When hexagonal Zn3PtPdNa (P6/mmm, hexagonal) is calculated with r2SCAN meta-GGA, the volume is 17.1 Å³ per atom.
When monoclinic CuN2O6 (C2/c, monoclinic) is calculated with r2SCAN meta-GGA, the largest atomic moment is 0.64 μB, the magnetisation is 0.00 T and the lead of parallel spins over the best other order is -37 meV per magnetic atom.
When tetragonal Rh4Mn3MgTe4 (P-4m2, tetragonal) is calculated with r2SCAN meta-GGA, the calculated band gap is 0.00 eV.
When tetragonal TlPO4 (I-4, tetragonal) is calculated with r2SCAN meta-GGA, the density is 5.07 g/cm³ and the cohesive energy is 4.48 eV/atom.
When CoF3 (I4/mcm) (element: Co) is calculated with r2SCAN+U+V, the mean U by linear response in r2SCAN is 6.00 eV and the mean V to the ligands by linear response in r2SCAN is 1.44 eV.
We ran PBEsol+DMFT at 600 K with a fixed double counting, paramagnetic on orthorhombic VK2As2 (Ibam, orthorhombic) (double counting: fixed, kelvin: 600) and found that its paramagnet's gap by DMFT is 0.0 eV, its paramagnet's largest lasting local moment along one axis by DMFT is 1.1 μB and its largest instantaneous local moment along one axis by DMFT is 2.06 μB.
When cubic NiS (F-43m, cubic) is calculated with r2SCAN meta-GGA, the calculated band gap is 0.00 eV. Measurements on NiS (hexagonal NiAs-type, low-temperature phase, P63/mmc) find a band gap of 0.15 eV (single crystal, optical reflectivity).
When hexagonal Be11C4N2 (P6_3mc, hexagonal) is calculated with r2SCAN meta-GGA, the density is 2.51 g/cm³, the energy above competing phases is 60 meV/atom and the cohesive energy is 5.32 eV/atom.